Task: estimate the GFN1-xTB (tight binding) result for ordered Sn$_{0.2}$Si$_{0.8}$C (I$\bar{4}$m2) (5 GPa).
Answer: calculated bandgap 1.81 eV

Task: estimate the HSE06@PBE result for YGa$_3$Al$_2$N$_6$ (P3m1).
Answer: calculated lowest direct bandgap 3.105 eV

Q: What does GGA-PBEsol give for MgAgAs-type LuAuSn?
A: The lowest Γ-point phonon frequency excluding acoustic modes (imaginary reported as negative) is 132.3 cm-1.

Task: estimate the GGA-PBE result for SrPbZr$_2$O$_6$ (Pmm2) ((010) plane strained biaxially by +1.6%, remaining dimensions unchanged).
Answer: avg. NN distance r$_{NN}$ 2.159 angstrom, shortest O–X distance (X in the first shell) 1.978 angstrom and longest O bond length in the first coordination shell 2.144 angstrom

Task: estimate the r²SCAN result for PbSi4C3Ge2 (P3m1).
Answer: D(E) averaged from about 0.2 eV below to about 0.2 eV above E$_F$ 0.156 states/eV per atom

Q: What does GGA-PBEsol give for Mn2NiO3 (P-3m1) (-2.4% uniaxial strain along [0001], other dimensions held)?
A: The D(E) averaged from about 0.2 eV below to about 0.2 eV above E$_F$ is 1.060 states/eV per atom, the near-E$_F$ spin polarization is -32.48 %, the maximum local spin moment is 3.968 μ_B and the stress along the uniaxial loading direction (positive for tension) is -5.606 GPa.

Task: estimate the r2SCAN+rVV10 result for ordered Hf$_{0.5}$Ti$_{0.5}$MoSi$_4$ (Pm) (remark: doubtful: it includes the strain energy of another functional's geometry).
Answer: E$_{form}$ -0.33 eV atom⁻¹

Q: What does MACE-MPA-0 (machine-learned potential) give for SiGe7 (P-43m) (+1% biaxial strain in the (110) plane) (remark: without LO-TO splitting)?
A: The highest optical phonon frequency at Γ is 335 cm-1.

Task: estimate the GGA-PBE result for HT-clinoenstatite MgSiO$_3$ (uniaxial strain ε = +1% along [001]).
Answer: longest Si bond length in the first coordination shell 1.694 angstrom and mean transverse normal strain -0.238 %

Task: estimate the PBE+U result for Ba$_3$GdInS$_6$ (R$\bar{3}$c).
Answer: magnetic moment 0.64 μB/atom

Task: estimate the r2SCAN+rVV10 result for Y$_3$In$_2$N$_5$ (R$\bar{3}$m).
Answer: calculated bandgap 1.27 eV

Task: estimate the r²SCAN result for In$_5$B$_2$N$_7$ (R3m).
Answer: electron effective mass m* 0.07 m₀

Q: What does GGA-PBEsol give for SnWO$_5$ (I4mm)?
A: The electron effective mass m* is 1.29 m₀.

Task: estimate the Vashishta (force field) result for 6H-SiC (P6$_3$mc) (input structure: variant 2 in space group P63mc).
Answer: mean atomic volume 10.3 A^3/atom
Experimentally, it has a volume of 10.36 Å³/atom (6-layer polytype, diffraction).

Task: estimate the PBE+D3(BJ) result for beta-GaS ((0001) biaxial strain, ε = +0.8%).
Answer: mean atomic volume 21.7 A^3/atom
In the lab, unstrained GaS (P63/mmc) shows a volume of 21.57 Å³/atom (diffraction).

Task: estimate the GGA-PBEsol result for fluorite CeO$_2$ ((111) biaxial strain, ε = +1%).
Answer: unit-cell parameter a 5.414 angstrom, theoretical density 7.205 g/cm3, avg. NN distance r$_{NN}$ 2.316 angstrom, shortest O–X distance (X in the first shell) 2.316 angstrom, longest O bond length in the first coordination shell 2.354 angstrom and out-of-plane strain normal to (111) -1.094 %
Experiment gives unstrained CeO2 (Fm-3m) a density of 7.3 g/cm³ (given as specific gravity). Experiment gives unstrained CeO2 (fluorite, Fm-3m) a = 5.411 Å (powder, after six TPR/OSC redox cycles, XRD).

Task: estimate the GGA-PBEsol result for Ta2NbN3 (P-6) (-1% biaxial strain in the (10-10) plane).
Answer: c-axis lattice parameter 2.866 angstrom, theoretical density 12.40 g/cm3, avg. NN distance r$_{NN}$ 2.065 angstrom, shortest Nb–X distance (X in the first shell) 2.147 angstrom, longest Nb bond length in the first coordination shell 2.157 angstrom and out-of-plane strain normal to (10$\bar{1}$0) 0.731 %

Q: What does GGA-PBEsol give for BaPbO$_2$ (R$\bar{3}$m) (remark: doubtful)?
A: The unit-cell parameter a is 3.900 angstrom.

Q: What does LDA give for Bi$_2$RuFeO$_6$ (C2/m) (1.5 GPa)?
A: The D(E) averaged from about 0.2 eV below to about 0.2 eV above E$_F$ is 0.721 states/eV per atom, the near-E$_F$ spin polarization is -35.30 % and the maximum local spin moment is 3.138 μ_B.

Task: estimate the r²SCAN result for FeSbO$_4$ (F222) (remark: doubtful: it includes the strain energy of another functional's geometry).
Answer: E$_{form}$ -1.56 eV atom⁻¹

Q: What does GGA-PBE give for a two-dimensional (2D) nanosheet of ordered InTe$_{0.5}$Se$_{0.25}$S$_{0.25}$ (-0.75% uniaxial strain along the shortest lattice vector) (remark: doubtful)?
A: The E$_{vac}$ − E$_{CBM}$ is 4.28 eV.

Q: What does PET-OMat-S (machine-learned potential) give for Ru$_2$Ni (P$\bar{6}$2m)?
A: The elastic tensor component C$_{44}$ is 104.1 GPa, the VRH Poisson's ratio is 0.303, the speed of sound (longitudinal, polycrystalline) is 6.081 km s⁻¹, the transverse acoustic velocity v$_T$ in polycrystalline form is 3.232 km s⁻¹ and the Debye characteristic temperature from elastic data is 458.7 K.

Task: estimate the MACE-MPA-0 (machine-learned potential) result for Sr$_5$Sb$_3$O$_{12}$ (P$\bar{1}$) (uniaxial strain ε = +1.6% along [010]).
Answer: mean atomic volume 14.9 A^3/atom

Q: What does LDA give for Fe$_2$Co$_5$ (I4/mmm) ((001) biaxial strain, ε = -1%) (remark: doubtful)?
A: The unit-cell parameter a is 2.367 angstrom, the c-axis lattice parameter is 24.07 angstrom, the theoretical density is 10.01 g/cm3, the avg. NN distance r$_{NN}$ is 2.367 angstrom, the shortest Fe–X distance (X in the first shell) is 2.367 angstrom and the longest Fe bond length in the first coordination shell is 2.398 angstrom.

Task: estimate the GGA-PBEsol result for HfC (R3m) ((11$\bar{2}$0) biaxial strain, ε = -2.4%).
Answer: mean atomic volume 15.2 A^3/atom

Q: What does r2SCAN+rVV10 give for L12 Ni$_3$Ge?
A: The mean atomic volume is 10.9 A^3/atom.

Task: estimate the r²SCAN result for Cs$_2$SnI$_6$ (Fm$\bar{3}$m).
Answer: mean atomic volume 46.1 A^3/atom
Experimentally, it has a volume of 43.67 Å³/atom (293 K, diffraction).

Q: What does PET-OMat-S (machine-learned potential) give for C5SiN8 (R-3m) (remark: without LO-TO splitting)?
A: The highest optical phonon frequency at Γ is 1285 cm-1.

Task: estimate the GGA-PBE result for wurtzite GaN (remark: without LO-TO splitting).
Answer: highest optical phonon frequency at Γ 654 cm-1
As measured, GaN (P63mc) has a highest zone-centre phonon of 692 cm⁻¹ (300 K, inelastic x-ray scattering).

Q: What does LDA give for Cu$_6$ZnBi (Pmm2) ((010) biaxial strain, ε = +1%)?
A: The calculated bandgap is 0.00 eV.

Q: What does PET-OMat-S (machine-learned potential) give for Na2Ba2H3F3 (P-4m2)?
A: The mean atomic volume is 15.7 A^3/atom.

Task: estimate the LDA result for Cs$_2$O (R$\bar{3}$m) (remark: doubtful).
Answer: m$_h$* (harmonic average over directions) 3.787 m₀